Benchmark for C10H14CoN4O8 (P-1)

Volume. Calculations give 8.95 Å³/atom with r²SCAN+rVV10. In the lab it is 9.38 Å³/atom (100 K, diffraction).